Simulation summary

| crystal | symmetry | method | cell volume per atom [Å3/atom] | expt. |
|---|---|---|---|---|
| Li₃VS₃Se | R3m, rhombohedral | r²SCAN | 26.8 | - |
| CaPd5 | P6/mmm | LDA | 17.0 | volume = 16.15 Å³/atom (diffraction) |
| Ca₂AuCu | Fm3̄m, cubic | r²SCAN | 22.8 | - |
| Li₃UO₄ | I4/mmm, tetragonal | PBEsol | 10.3 | - |